[DFT-HSE06] clausthalite (PbSe), Ca(Pb), 1 in 16: calculated widest gap near the Fermi level = 0.799 eV, calculated gap between filled and empty levels = 0.799 eV [measured: undoped PbSe (cubic, Fm-3m): band gap 0.28 eV (direct)]
[DD-RSH-CAM] fergusonite YNbO4 (C2/c): calculated band gap = 6.31 eV [measured: band gap 4.4 eV (transmittance)]